First-principles data

## trigonal TiLi2N2 (#164)
DD-RSH-CAM results
computed bandgap energy: 2.1 eV

## orthorhombic ordered Ge0.75Si0.25O2 (#47)
vdW-DF-cx results
computed bandgap energy: 2.5 eV

## tetragonal Ir2NbHfCa (#119)
LDA results
computed bandgap energy: 0.0 eV

## LiO (C2/m)
HSE06 results
computed bandgap energy: 5.1 eV
experiment: LiO (P63/mmc): optical gap = 3.0 eV (powder, 295 K, UV/Vis diffuse reflectance)

## cubic Fe4VNb3Sb4 (#215)
GW (G0W0 from PBEsol) results
computed bandgap energy: 0.3 eV

## monoclinic Ga2InBSb3P (#8), -1% biaxial strain in the (010) plane
PBEsol+D3(BJ) results
computed bandgap energy: 0.0 eV

## hexagonal HfNbS4 (#187)
MS-B86bl results
computed bandgap energy: 0.0 eV

## monoclinic AlCrCu2O4 (#12)
PBEsol results
computed bandgap energy: 1.3 eV
experiment: AlCrCu2O4 (alloy, R-3m): smallest direct gap = 3.17 eV (film, transmittance)

## monoclinic ordered CuGa0.5Al0.5TeSe (#5)
LDA+U results
computed bandgap energy: 0.7 eV

## tetragonal Zn2PdZr3 (#123)
r2SCAN results
computed bandgap energy: 0.0 eV

## ZrTi2Ni3Si3 (P3m1)
HSE06 results
computed bandgap energy: 1.0 eV

## CaAl2P2 (R-3m)
HSE06 results
computed bandgap energy: 0.8 eV

## monoclinic Bi3Ni2Fe2Zr4Sb (#5)
LDA+U results
computed bandgap energy: 0.4 eV

## monoclinic Al2InAs2Sb (#6)
PBEsol+D3 results
computed bandgap energy: 0.3 eV

## tetragonal ZnCaGeSe4 (#82)
WC results
computed bandgap energy: 1.9 eV

## tetragonal VMgGe (#129)
HSEsol results
computed bandgap energy: 0.0 eV